{"compound": "B1 In1 P1 Sb1", "space_group": "R3m, #160", "method": "PBE+D3(BJ)", "compression modulus [GPa]": 75}
{"compound": "Ca1 Cd4 Sb4 Sr1", "space_group": "P-3m1, #164", "system": "(0001) plane strained biaxially by -1%", "method": "WC", "remark": "doubtful: it includes the strain energy of another functional's geometry", "strain-induced change in total energy [meV/atom]": 1.582}
{"compound": "rutile-type NiF₂", "system": "(001) plane strained biaxially by +1.6%", "method": "PBE+U", "largest local magnetic moment (spin contribution) [Bohr magnetons]": 1.811, "experiment": "unstrained NiF2 (rutile, P42/mnm): ordered moment = 1.99 μB (powder, for Ni, neutron diffraction)"}
{"compound": "Gd1 O3 Y1", "space_group": "P3m1, #156", "system": "+2% axial strain in the [1-100] direction", "method": "HSE06 hybrid DFT", "remark": "doubtful: the k-points may have missed a band edge, or a crossing of bands", "calculated bandgap energy [eV]": 5.76}
{"compound": "Cu1 Pd2 Sn1", "space_group": "P-6m2, #187", "method": "DFT (PBEsol)", "atomic volume [A^3/atom]": 17.6}
{"compound": "Al1 In1 N8 Y6", "space_group": "C2/m, #12", "system": "+1.5% axial strain in the [100] direction", "method": "r2SCAN meta-GGA", "strain-induced change in total energy [meV/atom]": 2.985, "uniaxial tensile stress (negative in compression) [GPa]": 4.707}
{"compound": "Cd4 S1 Se3", "space_group": "P4/mmm, #123", "method": "optB88-vdW", "total DOS at the Fermi energy [states/eV per atom]": 0.176}
{"compound": "As3 Bi1 Mg6", "space_group": "R-3m, #166", "system": "(0001) plane strained biaxially by -1.5%", "method": "DFT (PBEsol)", "out-of-plane strain normal to (0001) [%]": 1.786}
{"compound": "O4 Si1 Sn1", "space_group": "Cmmm, #65", "method": "GW (G0W0@PBE)", "calculated bandgap energy [eV]": 3.69}
{"compound": "YAg2", "space_group": "I4/mmm", "system": "+2.25% shear strain between [110] and [001]", "method": "r2SCAN meta-GGA", "density of electronic states g(E) within roughly 0.2 eV on either side of the Fermi level [states/eV per atom]": 0.383, "avg. Fermi velocity vF [10⁵ m/s]": 6.020, "strain-induced change in total energy [meV/atom]": 1.002, "shear stress component [GPa]": 0.695}
{"compound": "Ag2 F5 Li3", "space_group": "Immm, #71", "system": "+1.6% biaxial strain parallel to (001), zero out-of-plane strain", "method": "DFT (PBEsol)", "hole effective mass (harmonic mean over directions) [mₑ]": 2.331, "strain-induced change in total energy [meV/atom]": 2.362, "avg. in-plane stress (+ = tension) [GPa]": 2.169}
{"compound": "In1 N3 Sc1 Y1", "space_group": "P3m1, #156", "system": "(10-10) plane strained biaxially by -1.6%", "method": "PBE0", "calculated Eg (direct) [eV]": 3.857}
{"compound": "α-Sn₂P₂O₇", "space_group": "P2₁/c, #14", "method": "MACE-MPA-0 (machine-learned potential)", "atomic volume [A^3/atom]": 16.5, "experiment": "Sn2P2O7 (P-1): volume = 15.19 Å³/atom (293 K, diffraction)"}
{"compound": "Ge2 Ti1 V1", "space_group": "Cmmm, #65", "method": "PET-OMat-S (machine-learned potential)", "remark": "without LO-TO splitting", "highest-frequency Γ mode without LO–TO splitting [cm⁻¹]": 301}
{"compound": "Ca1 O4 S1", "space_group": "F-43m, #216", "system": "+1% axial strain in the [111] direction", "method": "HSE06 hybrid DFT", "calculated Eg (direct) [eV]": 6.552}
{"compound": "F2 Na4 Se2 Sr1", "space_group": "P4/mmm, #123", "method": "PET-MAD-S 1.6+D3(BJ) (machine-learned potential)", "formation energy per atom [eV/atom]": -1.99}
{"compound": "C3 Hf2 Ta1", "space_group": "P-3m1, #164", "method": "DFT (PBE)", "atomic volume [A^3/atom]": 12.1}
{"compound": "Hg2 Se1 Te1", "space_group": "C2/m, #12", "method": "DFT-LDA", "remark": "doubtful: it includes the strain energy of another functional's geometry", "formation energy per atom [eV/atom]": -0.02}
{"compound": "Cr1 N3 Ti1 W1", "space_group": "P3m1, #156", "method": "PET-OMat-S (machine-learned potential)", "atomic volume [A^3/atom]": 9.5}
{"compound": "C1 Ge1 Si4", "space_group": "P3m1, #156", "system": "(0001) plane strained biaxially by +1%", "method": "vdW-DF-cx", "density of electronic states g(E) within roughly 0.2 eV on either side of the Fermi level [states/eV per atom]": 0.125}
{"compound": "Be3 C1 S1", "space_group": "P3m1, #156", "method": "PET-MAD-S 1.6+D3(BJ) (machine-learned potential)", "remark": "doubtful: it relaxed to a cell whose proportions differ from the given one's by over 8%", "atomic volume [A^3/atom]": 11.3}
{"compound": "O3-NaCoO2", "space_group": "R-3m", "method": "DFT (PBEsol)", "density [g/cm³]": 5.100, "nearest-neighbor distance averaged over all atoms [Å]": 2.022, "a [Å]": 2.890, "cell length c [Å]": 15.38, "average of the 4 shortest interatomic distances from the Co site [Å]": 1.925, "experiment": "a = 2.88, c = 15.58 Å (rhombohedral, ABCABC oxygen packing, powder)"}
{"compound": "1T-TiSe2", "space_group": "P-3m1", "system": "+1.5% biaxial strain in the (0001) plane", "method": "r2SCAN meta-GGA", "density of electronic states g(E) within roughly 0.2 eV on either side of the Fermi level [states/eV per atom]": 0.216, "avg. Fermi velocity vF [10⁵ m/s]": 3.579}
{"compound": "N5 Ti1 Zr4", "space_group": "R-3m, #166", "method": "PET-OMat-S (machine-learned potential)", "formation energy per atom [eV/atom]": -1.78}
{"compound": "Al6 Mo1 Ti1", "space_group": "P4/mmm, #123", "system": "(001) plane strained biaxially by -2.4%", "method": "DFT-LDA", "density of electronic states g(E) within roughly 0.2 eV on either side of the Fermi level [states/eV per atom]": 0.289, "strain-induced change in total energy [meV/atom]": 18.48, "avg. in-plane stress (+ = tension) [GPa]": -8.727}
{"compound": "Sn5S2Se3", "space_group": "R-3m", "system": "-1% uniaxial strain along [100]", "method": "CHGNet 0.3.0 (machine-learned potential)", "atomic volume [A^3/atom]": 26.7}
{"compound": "Li2 Te2 V1", "space_group": "P-4m2, #115", "method": "WC", "net magnetic moment μ [Bohr magnetons per atom]": 0.60}
{"compound": "MgZnSe2", "space_group": "P63mc", "method": "PET-MAD-S 1.6 (machine-learned potential)", "formation energy per atom [eV/atom]": -1.15}
{"compound": "Cr1 Cu1 O1 S1", "space_group": "Pm, #6", "method": "DFT (PBEsol)", "remark": "doubtful", "average electron effective mass [mₑ]": 0.65}
{"compound": "Al1 B1 Sb2", "space_group": "R3m, #160", "method": "DFT (PBEsol)", "density of electronic states g(E) within roughly 0.2 eV on either side of the Fermi level [states/eV per atom]": 0.072}
{"compound": "Se", "space_group": "Pm-3m", "method": "BLYP", "atomic volume [A^3/atom]": 24.6, "experiment": "Se (P21/c): volume = 30.13 Å³/atom (diffraction)"}
{"compound": "Co1 O1 Pd1 S1", "space_group": "R3m, #160", "system": "(11-20) plane strained biaxially by -1%", "method": "DFT (PBE)", "remark": "doubtful", "density of electronic states g(E) within roughly 0.2 eV on either side of the Fermi level [states/eV per atom]": 0.354}